Computed values

BST50 (Pmm2, #25), pressurized to 9 GPa
functional: rigid-ion Morse (force field)
atomic volume: 11.9 Å^3/atom

WMoGeSi3 (Amm2)
functional: MACE-MPA-0 (machine-learned potential)
atomic volume: 14.0 Å^3/atom

B1 sodium fluoride
functional: GGA-PBEsol
atomic volume: 12.5 Å^3/atom
expt.: volume = 12.49 Å³/atom (341 K, diffraction)

ScInO3 (R32, #155)
functional: GGA-PBEsol
atomic volume: 12.2 Å^3/atom